| Crystal | Symmetry | Theory | Volume per atom [Å^3/atom] | expt. |
|---|---|---|---|---|
| BiNiIO6 | P-31c | r²SCAN+U | 12.9 | - |
| orthorhombic Ho-Fe-Co compound HoFeCo | Imma, orthorhombic | r²SCAN+rVV10 | 15.6 | - |
| cubic InNaO6SrW | F-43m, cubic | HSE06 | 13.0 | - |
| AcCuOS | P4/nmm | r2SCAN | 18.2 | - |
| monoclinic CuTi2O5 (copper titanium oxide) | C2/c, monoclinic | r2SCAN | 10.5 | - |
| monoclinic Sr-Pt-In compound Sr2Pt2In | C2/c, monoclinic | r2SCAN | 25.2 | volume = 24.86 Å³/atom (diffraction) |
| triclinic BrErMoO4 | P-1, triclinic | HSE06 | 17.6 | - |
| NiMn2Ti3(PO4)6 | R3 | r²SCAN+U | 12.3 | - |
| tetragonal strontium titanate | - | r²SCAN+U | 11.9 | volume = 11.84 Å³/atom (diffraction) |
| cubic CsVN2 (cesium vanadium nitride) | Fd-3m, cubic | r2SCAN | 18.0 | - |
| tetragonal GeLa5Te4 | I4/m, tetragonal | r²SCAN+rVV10 | 33.3 | - |
| orthorhombic BaYCuS3 (barium yttrium copper sulfide) | Cmcm, orthorhombic | r²SCAN+rVV10 | 22.8 | - |